First-principles data

nickel tungstate (space group P2/c) by r2SCAN+U (remark: without LO-TO splitting) => highest phonon wavenumber at q = 0 (without LO–TO splitting) 893 1/cm; vs experimental value: highest zone-centre phonon 890 cm⁻¹ (wolframite, monoclinic P2/c, powder, Raman spectroscopy)
cadmium orthosilicate (space group Fddd) by r2SCAN (remark: without LO-TO splitting) => highest phonon wavenumber at q = 0 (without LO–TO splitting) 935 1/cm
BaBi$_2$O$_4$ (space group C2/m) by r2SCAN+rVV10 (remark: without LO-TO splitting) => highest phonon wavenumber at q = 0 (without LO–TO splitting) 662 1/cm
Sr$_2$LaSbO$_6$ (space group P2$_1$/c) by HSE06 (remark: without LO-TO splitting) => highest phonon wavenumber at q = 0 (without LO–TO splitting) 713 1/cm
Zr$_3$SnO$_8$ (space group P-1) by r2SCAN (remark: without LO-TO splitting) => highest phonon wavenumber at q = 0 (without LO–TO splitting) 772 1/cm
CaCrO$_3$ (space group Pnma) by r2SCAN (remark: without LO-TO splitting) => highest phonon wavenumber at q = 0 (without LO–TO splitting) 744 1/cm
orthorhombic calcium zirconate (space group Pnma) by r2SCAN0 (remark: without LO-TO splitting) => highest phonon wavenumber at q = 0 (without LO–TO splitting) 798 1/cm
HfMo2O8 (space group C2/m) by r2SCAN+rVV10 (remark: without LO-TO splitting) => highest phonon wavenumber at q = 0 (without LO–TO splitting) 1000 1/cm
PbMg7Hg8O16 (space group C2/m) by r2SCANh (remark: without LO-TO splitting) => highest phonon wavenumber at q = 0 (without LO–TO splitting) 712 1/cm